First-principles data

With mBEEF, we obtain for Fe2Si (P-62m) (at 3 GPa) (remark: doubtful: it relaxed to a cell whose proportions differ from the given one's by over 8%) an electronic density of states near the Fermi level (within about 0.2 eV) of 0.415 states/eV per atom, a spin polarization near the Fermi level of -58.71 % and a maximum local spin moment of 2.472 μ_B.
With DFT (PBEsol), we obtain for Zn2Co2CuO5 (Amm2) an electronic density of states near the Fermi level (within about 0.2 eV) of 0.627 states/eV per atom, a spin polarization near the Fermi level of -62.77 % and a maximum local spin moment of 1.603 μ_B.
With OFR2, we obtain for V3Cr3Ge2 (R32) (+1.6% biaxial strain in the (0001) plane, other dimensions held) an electronic density of states near the Fermi level (within about 0.2 eV) of 0.530 states/eV per atom.
Calculations on BaMgIn3 (I-4m2) (+0.75% uniaxial strain along [100]) with HSE06 hybrid DFT yield an electronic density of states near the Fermi level (within about 0.2 eV) of 0.267 states/eV per atom.
Calculations on UPdAs2 (P4/nmm) with HSE06 hybrid DFT yield an electronic density of states near the Fermi level (within about 0.2 eV) of 0.381 states/eV per atom, a spin polarization near the Fermi level of 41.52 % and a maximum local spin moment of 1.918 μ_B. Experiment gives it an ordered moment of 1.69 μB (for U, 8.7 K, neutron diffraction).
With vdW-DF2, we obtain for VNi5As (P4/mmm) an electronic density of states near the Fermi level (within about 0.2 eV) of 1.047 states/eV per atom, a spin polarization near the Fermi level of 37.14 % and a maximum local spin moment of 0.653 μ_B.
Calculations on HfSnPtTe6 (P3m1) with r2SCAN+rVV10 yield an electronic density of states near the Fermi level (within about 0.2 eV) of 0.277 states/eV per atom.
With revTPSS, we obtain for LaCd2SiN (Cmcm) an electronic density of states near the Fermi level (within about 0.2 eV) of 0.224 states/eV per atom.
Calculations on Sn5Si3 (P-4m2) (+1.12% shear strain between [110] and [001]) with DFT-LDA yield an electronic density of states near the Fermi level (within about 0.2 eV) of 0.111 states/eV per atom.
With BEEF-vdW, we obtain for VCrPt6 (P4/mmm) an electronic density of states near the Fermi level (within about 0.2 eV) of 1.027 states/eV per atom, a spin polarization near the Fermi level of 51.05 % and a maximum local spin moment of 3.178 μ_B.
With HSEsol, we obtain for Co3AuSn6 (R-3m) an electronic density of states near the Fermi level (within about 0.2 eV) of 0.340 states/eV per atom.
Calculations on Sc2InS (R-3m) (+1.5% uniaxial strain along [1-100]) with r2SCAN+D3(BJ)-ATM yield an electronic density of states near the Fermi level (within about 0.2 eV) of 0.482 states/eV per atom, a Fermi velocity averaged over the Fermi surface of 4.043 10⁵ m/s, an E(ε) − E(0) of 1.446 meV/atom and a uniaxial stress (+ tensile, − compressive) of 1.432 GPa.
With DFT (PBEsol), we obtain for Ni2PdCuSn4 (P-3m1) an electronic density of states near the Fermi level (within about 0.2 eV) of 0.487 states/eV per atom, a G_VRH of 46.59 GPa, a Young's modulus (Voigt–Reuss–Hill average) of 123.5 GPa, an elastic modulus C11 of 160.3 GPa, an elastic modulus C12 of 97.23 GPa and an elastic modulus C13 of 93.05 GPa.
Calculations on Zr3Ga4 (Immm) with r2SCAN meta-GGA yield an electronic density of states near the Fermi level (within about 0.2 eV) of 0.415 states/eV per atom.
With r2SCAN meta-GGA, we obtain for Cu4CoAl5 (P4/mmm) an electronic density of states near the Fermi level (within about 0.2 eV) of 0.195 states/eV per atom, a spin polarization near the Fermi level of 5.50 % and a maximum local spin moment of 0.919 μ_B.
With HSE06 hybrid DFT, we obtain for Sn4CdTe5 (I4) (on the lattice of Sn4GeTe5) an electronic density of states near the Fermi level (within about 0.2 eV) of 0.080 states/eV per atom.
Calculations on Ti2PdNi3Al2 (P3m1) with r2SCAN-L (remark: doubtful: the average over energy may be far from the value at the Fermi level itself, and can even change the other way) yield an electronic density of states near the Fermi level (within about 0.2 eV) of 0.712 states/eV per atom.
With HSE06 hybrid DFT, we obtain for Co2Ag3Al3 (P4/mmm) (at 7.5 GPa) an electronic density of states near the Fermi level (within about 0.2 eV) of 0.247 states/eV per atom, a spin polarization near the Fermi level of -12.60 % and a maximum local spin moment of 1.516 μ_B.
Calculations on Sr2WTiO6 (C2/m) (-1.6% uniaxial strain along [100]) with r2SCAN meta-GGA yield an electronic density of states near the Fermi level (within about 0.2 eV) of 0.284 states/eV per atom, an E(ε) − E(0) of 2.562 meV/atom and a uniaxial stress (+ tensile, − compressive) of -4.001 GPa.
With OFR2, we obtain for WAg2Ni2 (C2/m) an electronic density of states near the Fermi level (within about 0.2 eV) of 0.395 states/eV per atom.
Calculations on Pb2CdZnSe4 (Pmmm) with vdW-DF2 yield an electronic density of states near the Fermi level (within about 0.2 eV) of 0.261 states/eV per atom.
Calculations on Ni2CoCuIn2 (P3m1) with r2SCAN meta-GGA yield an electronic density of states near the Fermi level (within about 0.2 eV) of 0.441 states/eV per atom, a spin polarization near the Fermi level of -10.04 % and a maximum local spin moment of 1.469 μ_B.
With DFT (PBEsol), we obtain for TaRhCoZn (I-4m2) an electronic density of states near the Fermi level (within about 0.2 eV) of 0.368 states/eV per atom and a Fermi velocity averaged over the Fermi surface of 5.192 10⁵ m/s.
With DFT (PBEsol), we obtain for MgRuCuZn (Pmmm) an electronic density of states near the Fermi level (within about 0.2 eV) of 0.436 states/eV per atom and a Fermi velocity averaged over the Fermi surface of 4.285 10⁵ m/s.
Calculations on Ta4VW5 (P4/mmm) with DFT (PBEsol) yield an electronic density of states near the Fermi level (within about 0.2 eV) of 0.705 states/eV per atom, a G_VRH of 74.73 GPa, a Young's modulus (Voigt–Reuss–Hill average) of 204.8 GPa, an elastic modulus C11 of 382.4 GPa, an elastic modulus C12 of 197.8 GPa and an elastic modulus C13 of 204.5 GPa.
Calculations on Ni2Ge (P-62m) (+2% biaxial strain in the (0001) plane) with optB88-vdW yield an electronic density of states near the Fermi level (within about 0.2 eV) of 0.463 states/eV per atom.
Calculations on NiAuAgSn2 (P3m1) with r2SCAN meta-GGA yield an electronic density of states near the Fermi level (within about 0.2 eV) of 0.314 states/eV per atom.
With DFT (PBEsol), we obtain for ZrNb2Ti3Ge2Si (Amm2) an electronic density of states near the Fermi level (within about 0.2 eV) of 0.357 states/eV per atom.
With r2SCAN-L, we obtain for Co5Ni3 (I-4m2) an electronic density of states near the Fermi level (within about 0.2 eV) of 0.877 states/eV per atom, a spin polarization near the Fermi level of -70.86 % and a maximum local spin moment of 1.749 μ_B.
Calculations on In3Al2Sb5 (C2/m) with r2SCAN meta-GGA yield an electronic density of states near the Fermi level (within about 0.2 eV) of 0.547 states/eV per atom.
Calculations on HfTa4W5 (P4/mmm) with LDA (VWN) yield an electronic density of states near the Fermi level (within about 0.2 eV) of 0.888 states/eV per atom.
Calculations on Sr2NiAuAl4 (Amm2) with r2SCAN meta-GGA yield an electronic density of states near the Fermi level (within about 0.2 eV) of 0.435 states/eV per atom.